Computed values

- La7Pt9Bi2 (#65): PBE net moment 0.00 μB/atom
- KCd(CO3)F (#188): r²SCAN volume 14.5 Å³/atom; vs experiment: volume = 14.43 Å³/atom (293 K, diffraction)
- kesterite Cu2ZnSnS4: r2SCAN+rVV10 net moment 0.00 μB/atom
- Co2SbOF5 (P-1): r2SCAN+U net moment 0.00 μB/atom
- KH3C2O6 (#148): DD-r2SCANH theoretical band gap 10.27 eV
- Cs3Zn4Sb5O18 (#150), compare: mixture: LDA against the same mixture energy in LDA above the mixture of its competing phases 44 meV per atom
- Ni5ZnGa2 (#25): r²SCAN density 9.08 g/cm³, energy above competing phases 29 meV/atom, cohesive energy 4.09 eV/atom, states at Fermi level 0.53 per eV per atom
- Ti5Nb4P (Cmcm): r²SCAN energy of formation -0.32 eV/atom
- RbLuMg3Se5 (#186): r2SCAN+rVV10 Debye mean of the sound speeds 2.32 km/s, highest sound speed in any direction 4.39 km/s, lowest sound speed in any direction 1.80 km/s, acoustic impedance of a polycrystal 17.8 MRayl, least lattice thermal conductivity at 300 K by Cahill's model 0.48 W/(m K)
- ordered Sr0.5Ca0.5F2 (#174): r²SCAN density 4.26 g/cm³, energy above competing phases 45 meV/atom, cohesive energy 5.43 eV/atom
- TiSi2O6 (#5): r2SCANh energy of formation -3.10 eV/atom
- NiMnTe (F-43m): PBE volume 18.0 Å³/atom
- LiHgVO4 (#1): r²SCAN net moment 0.00 μB/atom
- BaSrDyNbO6 (#216): HSE06 (remark: 4f moments left out) net moment 0.00 μB/atom
- PbMgOCl2 (#12): HSE06 theoretical band gap 3.82 eV
- Cs2NbVBr6 (#164): r2SCAN+U energy of formation -1.49 eV/atom